LuIn2 (space group P6/mmm) by r2SCAN meta-GGA => density of states within about 0.2 eV of the Fermi energy 0.372 states/eV per atom, Fermi velocity averaged over the Fermi surface 6.955 10⁵ m/s, Voigt–Reuss–Hill shear modulus 28.98 GPa, Young's modulus (Voigt–Reuss–Hill average) 76.16 GPa, elastic stiffness constant C11 96.59 GPa, elastic stiffness constant C12 64.78 GPa
Al7P5As2 (space group I-4m2) by MACE-MPA-0+D3(BJ) (machine-learned potential) => Voigt–Reuss–Hill shear modulus 41.56 GPa, Young's modulus (Voigt–Reuss–Hill average) 109.5 GPa, elastic stiffness constant C11 165.5 GPa, elastic stiffness constant C12 48.06 GPa, elastic stiffness constant C13 83.52 GPa, elastic stiffness constant C33 134.0 GPa
CrRh₂ (space group I4/mmm) by HSE12s => Debye temperature from elastic constants 509.8 K
PdNi2InSb (space group P3m1) by MACE-MPA-0 (machine-learned potential) => E_form -0.26 eV atom⁻¹
F₃NS (space group Pnma), pressure: 6 GPa by r2SCAN+D3(BJ) => electron effective mass 0.74 m0
Hf₄MgN₈Zn₃ (space group C2) by HSE06 hybrid DFT => unit-cell parameter a 6.704 Å, length of lattice vector b 9.694 Å, cell length c 6.704 Å, crystallographic density D_x 7.977 g/cm^3, nearest-neighbor distance averaged over all atoms 2.054 Å, ∠(a, c) of the conventional cell 90.04 degrees
Ba₄O₁₀Zr₃ (space group I4/mmm), pressure: 12 GPa by GAM => electron effective mass 0.54 m0
Cu₂P₄SiSn (space group Aem2) by PET-OMAD-S (machine-learned potential) => Voigt–Reuss–Hill shear modulus 20.99 GPa, Young's modulus (Voigt–Reuss–Hill average) 58.22 GPa, max. Γ phonon freq. (computed cell) 471.2 cm-1, energy relative to the ordered I-4 structure 15.86 meV/atom, polycrystalline Poisson's ratio ν (Hill average) 0.387, polycrystalline longitudinal sound velocity 5.121 km s⁻¹
As₄CaIn₂Sr₂ (space group C2/m) by r2SCAN meta-GGA => E_form -0.99 eV atom⁻¹
Se₃Ti (space group Cmcm), pressure: 1 GPa by rev-vdW-DF2 => average volume per atom 20.9 Å³ per atom
Mn₄NiPt₄ (space group I4/mmm) by DFT (PBEsol) (remark: not the ground state) => average volume per atom 13.6 Å³ per atom
CuNiPdSi₃Y₃ (space group P-6) by DFT (PBEsol) => computed band-gap energy 0.00 eV
Hf₂Ir₅Mn (space group Amm2) by BEEF-vdW => density of states within about 0.2 eV of the Fermi energy 0.696 states/eV per atom, spin polarization near the Fermi level 2.70 %, largest single-site spin moment (m_max) 3.183 μB
C₈H₁₈P₂O₄ (space group C2/m) by HSE06+D3(BJ) (remark: doubtful: it includes the strain energy of another functional's geometry) => E_form -0.39 eV atom⁻¹
NiAs-type ScTe, sheared by +1.5% between the [1-100] and [11-20] axes by MS0 (remark: doubtful) => Fermi velocity averaged over the Fermi surface 3.260 10⁵ m/s
HfZr2N (space group Cmc21), -3% biaxial strain in the (010) plane by v2-sregTM => density of states within about 0.2 eV of the Fermi energy 0.677 states/eV per atom
PdRuSi₄ (space group R-3m) by DFT-LDA => computed band-gap energy 0.00 eV
tetragonal O₃RuSr (space group I4/mcm) by r2SCAN meta-GGA (remark: doubtful) => largest single-site spin moment (m_max) 1.122 μB [measured: O3RuSr (Pnma): ordered moment 1.4 μB (for Ru, neutron powder diffraction)]
Al₄GaP₅ (space group I-4) by vdW-DF3-opt1 (remark: doubtful) => electron effective mass 0.33 m0
Ga₂HgO₂Se₂ (space group P1) by r2SCAN meta-GGA => computed direct band gap 1.115 eV
KCd2Hg2As3 (space group R-3m) by PET-MAD-S 1.6 (machine-learned potential) => average volume per atom 27.1 Å³ per atom
gamma′-Co₄N, under uniaxial strain of +2% in the [001] direction by DFT-LDA => density of states within about 0.2 eV of the Fermi energy 1.402 states/eV per atom, spin polarization near the Fermi level -71.25 %, largest single-site spin moment (m_max) 1.856 μB, magnetocrystalline anisotropy energy (MAE, easy axis positive) 0.000 meV/atom, K_MCA (> 0 for an easy axis) 0.007 MJ/m³, orbital part of the moment on the most strongly magnetic element 0.073 μB [measured: Co4N (Pm-3m): ordered moment 1.75 μB (film, for Co, 17 K, polarised neutron reflectivity at 0.5 T)]
Na2ScH5 (space group P4/mmm) by N12 => E_form 0.04 eV atom⁻¹
Au₂Nb₃ (space group I4/mmm), under uniaxial strain of +1.5% in the [001] direction by vdW-DF2 => density of states within about 0.2 eV of the Fermi energy 0.735 states/eV per atom